First-principles data

With evGW0@r²SCAN, we obtain for the cadmium mercury telluride Cd3HgTe4 in R3m ([1-100] axis strained by +2.25%, remaining dimensions unchanged) a computed band gap of 0.93 eV. In the lab, Cd0.75Hg0.25Te (alloy, F-43m) shows an optical gap of 1.15 eV (film, electrodeposited as x = 0.72, annealed at 300 C with Hg loss, optical absorption).

With vdW-DF2, we obtain for baddeleyite-type TaNO (-1% biaxial strain parallel to (001)) a computed band gap of 1.90 eV. In the lab, unstrained TaNO (P21/c) shows a band gap of 2.4 eV (powder, metal-loaded photocatalyst).

With GW (G0W0 from PBEsol), we obtain for the lithium sodium iodide LiNa3I4 in I-42m a computed band gap of 6.09 eV.

With HSE, we obtain for TiAuAl intermetallic in P-62m a computed band gap of 0.00 eV.

Calculations on SrYNO in P4/mmm (lattice parameters set to CaYNO values) with HSE yield a computed band gap of 1.03 eV.

Calculations on V2Os intermetallic in P-3m1 with HSE yield a computed band gap of 0.00 eV.

With HSE, we obtain for Ca3Li2Al in P4/mmm a computed band gap of 0.00 eV.

Calculations on C5Si3 in Cm with WC yield a computed band gap of 1.15 eV.

With DFT-LDA, we obtain for MgZr3 intermetallic in I4/mmm (-1.5% biaxial strain parallel to (001)) a computed band gap of 0.00 eV.

With HSE, we obtain for CdB2GeO6 in R-3 (lattice parameters set to MgB2GeO6 values) a computed band gap of 6.47 eV.

With HSE, we obtain for RuRhAu2 intermetallic in F222 a computed band gap of 0.00 eV.

Calculations on Mo2AlRh intermetallic in P4/mmm with optB88-vdW yield a computed band gap of 0.00 eV.

Calculations on the indium gallium aluminum phosphide InGa2Al3P6 in P3m1 with HSE yield a computed band gap of 1.96 eV.

With PBE0, we obtain for Ag2CdGeTe2Se2 in C2 a computed band gap of 1.34 eV.

Calculations on the silver cadmium bismuth oxide Ag3Cd2BiO6 in C2/m with HSE (remark: doubtful) yield a computed band gap of 0.84 eV.

With OFR2, we obtain for HfTiCN in R3m (at 7.5 GPa) a computed band gap of 0.00 eV.

Calculations on LaGaOS2 in Pbcm with HSE yield a computed band gap of 3.05 eV. In experiments on it, the band gap is 3.0 eV (diffuse reflectance).

With HSE, we obtain for Ga3Al2BP6 in P3m1 a computed band gap of 1.50 eV.

Calculations on ZrAuGa in F-43m with HSE yield a computed band gap of 0.91 eV.

With HSE, we obtain for Be2SeTe in P-4m2 a computed band gap of 2.65 eV.

Calculations on RbInPH in P63mc with M05-2X yield a computed band gap of 4.15 eV.

Calculations on Ba3Sc4O9 in R-3 with DD-r²SCANH yield a computed band gap of 6.02 eV.

Calculations on lead sulphide in P21/m (at 1.5 GPa) with r²SCAN+SOC yield a computed band gap of 0.80 eV. Experiment gives PbS (Fm-3m) at ambient pressure a band gap of 0.4 eV (298 K).

Calculations on ScZrZn6 intermetallic in P-6m2 with HSE yield a computed band gap of 0.00 eV.

With HSE, we obtain for the magnesium cadmium zinc selenide MgCd2ZnSe4 in Pm a computed band gap of 2.08 eV.

Calculations on SrGe5Te6 in C2/m with HISS+SOC yield a computed band gap of 1.18 eV.

Calculations on the cadmium lead telluride CdPb3Te4 in Pmm2 with PBE0 yield a computed band gap of 1.16 eV.

Calculations on Al5As4Sb in R3m with GW (G0W0 from PBE) yield a computed band gap of 1.27 eV.

With r²SCAN+SOC, we obtain for the scandium platinum fluoride ScPtF6 in P-1 a computed band gap of 0.00 eV.

Calculations on K3Ta2SbO9 in P-3m1 with DSH+SOC yield a computed band gap of 5.76 eV.

With LAK, we obtain for NiCu2Al intermetallic in P4/mmm (lattice parameters set to TiCu2Al values) a computed band gap of 0.00 eV.

With vdW-DF-cx, we obtain for La2SbTe in R3m a computed band gap of 0.00 eV.